DFT results

formula  symmetry  method  remark  result  expt.
Nb2MnCo2NiO9  P-3  r²SCAN+rVV10  -  largest local moment 3.96 μ_B; spontaneous magnetization 0.00 T; min(E_non-FM) − EFM -35 meV per magnetic atom  -
RuVB2O6  R-3  DFT (r2SCAN)  -  largest local moment 1.55 μ_B; spontaneous magnetization 0.13 T; min(E_non-FM) − EFM -26 meV per magnetic atom  -
Mn2Bi3SbSeS7  P21/m  r²SCAN+rVV10  -  largest local moment 4.26 μ_B; spontaneous magnetization 0.00 T; min(E_non-FM) − EFM -18 meV per magnetic atom  -
Al4Co7Te2  P4mm  DFT (r2SCAN)  the magnetic order is undecided  largest local moment 2.03 μ_B; spontaneous magnetization 0.28 T; absolute value of the spin polarization at EF 34 %  -
PbFe7(SO4)8(OH)7·H2O  P1  r²SCAN+U+rVV10  -  largest local moment 4.04 μ_B; spontaneous magnetization 0.08 T; min(E_non-FM) − EFM -48 meV per magnetic atom  -
MoLa15O16Se4S8  Pmm2  r²SCANh  the magnetic order is undecided  largest local moment 1.55 μ_B; spontaneous magnetization 0.04 T  -
TcCdAg23Sb7O32  C2  DFT (r2SCAN)  the magnetic order is undecided  largest local moment 1.67 μ_B; spontaneous magnetization 0.04 T; min(E_non-FM) − EFM 0.0 meV per magnetic atom  -
CrSc7O12  C2/c  hybrid DFT (HSE06)  the magnetic order is undecided  largest local moment 2.50 μ_B; spontaneous magnetization 0.15 T; min(E_non-FM) − EFM 0.0 meV per magnetic atom  -
Ni6FeSi  P4/mmm  DFT (r2SCAN)  -  largest local moment 3.24 μ_B; spontaneous magnetization 0.85 T; absolute value of the spin polarization at EF 58 %; min(E_non-FM) − EFM 7 meV per magnetic atom  -
AgCu4Ce  F-43m  DFT (r2SCAN)  the magnetic order is undecided  largest local moment 0.76 μ_B; spontaneous magnetization 0.10 T; absolute value of the spin polarization at EF 36 %; min(E_non-FM) − EFM 3 meV per magnetic atom  -
Nb4RbO10  P-1  DFT (r2SCAN)  the magnetic order is undecided  largest local moment 0.11 μ_B; spontaneous magnetization 0.04 T; absolute value of the spin polarization at EF 41 %; min(E_non-FM) − EFM 3 meV per magnetic atom  -
Al5Co6Mn  P-3m1  DFT (r2SCAN)  the magnetic order is undecided  largest local moment 3.22 μ_B; spontaneous magnetization 0.00 T; absolute value of the spin polarization at EF 0.00 %; min(E_non-FM) − EFM -2.9 meV per magnetic atom  -
ReMnO5  I-4  DFT (r2SCAN)  -  largest local moment 3.12 μ_B; spontaneous magnetization 0.00 T; min(E_non-FM) − EFM -100 meV per magnetic atom  -
MnGe  P213  DFT (r2SCAN)  -  largest local moment 3.19 μ_B; spontaneous magnetization 0.00 T; absolute value of the spin polarization at EF 0.00 %; min(E_non-FM) − EFM -19 meV per magnetic atom  ordered moment 1.83 μB (B20 cubic, for Mn, 10 K, neutron powder diffraction), saturation moment per atom 0.95 μB (B20, in a saturating field, 5 K, approximate; field-induced technical saturation above about 13 T, helimagnet, magnetization curves)
NiNb3F18  R32  r²SCAN+rVV10  the magnetic order is undecided  largest local moment 2.19 μ_B; spontaneous magnetization 0.12 T; min(E_non-FM) − EFM -1 meV per magnetic atom  -
SnNi2Co15  P4/mmm  DFT (r2SCAN)  the magnetic order is undecided  largest local moment 1.98 μ_B; spontaneous magnetization 1.59 T; absolute value of the spin polarization at EF 54 %; min(E_non-FM) − EFM 0.0 meV per magnetic atom  -